Computed values

* CdTe, (110) film, about 12 Å thick, with S for the outermost Te: HSE06@PBE calculated smallest direct gap 1.404 eV
* cubic CoSe2: DFT (PBE) volume 16.7 Å³/atom [experiment: volume 16.76 Å³/atom (diffraction)]
* AgBiS in Pnma, (010) surface, 4.4 Å film: HSE06 hybrid DFT calculated smallest direct gap 0.989 eV
* Sn3GeO8 in Immm: SevenNet-l3i5 (machine-learned potential) volume 11.9 Å³/atom
* HfTiO4 in Pmn2_1: HSE06 hybrid DFT calculated band gap 5.04 eV [experiment: HfTiO4 (orthorhombic, Pbcn): optical gap 3.42 eV (film, as deposited, indirect allowed transition, XPS Hf:Ti 0.48:0.52, optical absorption)]
* Zn2SiO4(010) surface in Pbam, 4.7 Å film: r²SCAN+D3(BJ) calculated band gap 2.15 eV [experiment: bulk Zn2SiO4 (willemite, R-3): band gap 5.4 eV]
* GeSi2 in Cm: vdW-DF-C09 calculated widest gap near the Fermi level 0.414 eV, calculated gap between filled and empty levels 0.414 eV
* Ga3PSb2 in P3m1: DFT (PBEsol) lattice constant a 4.168 Å, lattice constant c 10.23 Å
* c-BN(110) surface, 9.0 Å film: DFT (PBE) ionization potential 6.65 eV
* NaSrP in P-62m: DFT (PBE) volume 25.7 Å³/atom
* AlBN2(11-20) surface in P3m1, 4.3 Å film: HSE06 hybrid DFT ionization potential 5.66 eV
* IrCoSi2(001) surface in P2_1, 4.6 Å film: SevenNet-0 (machine-learned potential) surface energy 0.81 J/m2
* FePd in R-3m: DFT (PBEsol) lattice constant a 2.676 Å, lattice constant c 12.87 Å, density 10.12 g/cm³, mean distance to the nearest neighbour 2.644 Å, shortest distance between two atoms 2.644 Å
* Cd2Al3GaSe8 in C2: TPSS (remark: doubtful: it includes the strain energy of another functional's geometry) energy of mixing from CdGa2Se4 and CdAl2Se4 in the I-4 structure 0.213 meV/atom
* Li4AgCl5 in I4/mmm, (100) surface, 3.7 Å film: HSE06 hybrid DFT ionization potential 7.39 eV
* KNaLi6Pb2O8 in P1, silver atom occupying a lithium lattice site (site 5 of 6), 1 in 12: PBE0 (remark: doubtful) calculated widest gap near the Fermi level 2.936 eV
* LaSi2NbO8 in I-4m2: PBE0@PBE calculated smallest direct gap 5.111 eV
* CdSeO4 in Pmn2_1: MACE-MPA-0 (machine-learned potential) volume 14.3 Å³/atom
* Ti2Si3C5 in P3m1: DFT (PBEsol) calculated widest gap near the Fermi level 1.032 eV, calculated gap between filled and empty levels 1.032 eV
* galena (PbS) in Fm-3m, (110) surface, 8.5 Å film: DFT (PBE) mean distance to the nearest neighbour 2.750 Å, distance between the film's outermost nuclei 6.499 Å, shortest distance between two atoms 2.746 Å
* Y2ScGaN4(11-20) surface in R3m, 4.9 Å film: HSE06 hybrid DFT calculated band gap 1.65 eV
* 2H-SiGe(10-10) surface, 13.6 Å film, hydrogen-capped: DFT (PBE) ionization potential 4.34 eV
* A15 Mo3Si in Pm-3n: DFT (PBEsol) (remark: doubtful: it includes the strain energy of another functional's geometry) formation energy -0.36 eV/atom [experiment: formation enthalpy -116.5 kJ/mol (cubic)]
* SnSi3(010) surface in Fmm2, 19.2 Å film, hydrogen-capped: DFT (PBEsol) surface energy relative to the bulk and H2 molecules 0.313 J/m²